DFT results

PBE predicts that B2 CoFe has a volume of 11.6 Å³ per atom. As measured, CoFe (Pm-3m) has a volume of 11.66 Å³/atom (diffraction). PBEsol gives ordered Si₀.₅Ge₀.₅ (P3m1, #156) a bulk modulus of 81 GPa. PBE predicts that W7Mo (P-4m2) (-1.6% uniaxial strain along [001]) has a lattice constant a of 5.101 Å, a lattice constant c of 4.984 Å, a density of 17.70 g/cm³, a mean distance to the nearest neighbour of 2.597 Å, a shortest distance from W to its first shell of neighbours of 2.492 Å and a longest distance from W to its first shell of neighbours of 3.114 Å. PBE predicts that VBN2 (P-6m2) (remark: not the ground state) has a net moment of 0.45 μB per atom. PBEsol gives Ni₃O₆Se (R3, #146) ((101̄0) plane strained biaxially by +0.5%) (remark: not the ground state) a lattice constant c of 13.49 Å, a density of 6.051 g/cm³, a mean distance to the nearest neighbour of 1.911 Å, a shortest distance from Se to its first shell of neighbours of 1.843 Å, a longest distance from Se to its first shell of neighbours of 1.938 Å and a strain normal to the (10-10) plane of -0.435 %. PBE+D3(BJ) gives Hf₂S₃Se₃Ti (P3m1, #156) an energy of formation of -1.42 eV per atom. HSE06 gives AgAlSSe (I2₁2₁2₁, #24) (-3% biaxial strain parallel to (001), zero out-of-plane strain) a calculated smallest direct gap of 2.932 eV. rSCAN predicts that GaN₃Sc₂ (P3̄m1, #164) (at the lattice parameters of Sc₂InN₃) has a calculated band gap of 1.27 eV. PET-MAD-S 1.6 (machine-learned potential) predicts that Au₂O (Pn3̄m, #224) has a longitudinal speed of sound in a polycrystal of 2.889 km/s, a transverse speed of sound in a polycrystal of 0.192 km/s and an elastic Debye temperature of 25.06 K. MACE-MPA-0 (machine-learned potential) gives SnHgSeTe (Pmm2) (-3% uniaxial strain along [001], other dimensions held) an energy relative to the unstrained cell of 1.916 meV/atom and a uniaxial stress, positive in tension of -0.668 GPa. PBE gives Ba₂O₆SnZr (Fm3̄m, #225) an energy of formation of -2.76 eV per atom. MACE-MPA-0 (machine-learned potential) gives Lu₄O₄Se₄Zr (C2/m, #12) a bulk modulus of 73 GPa.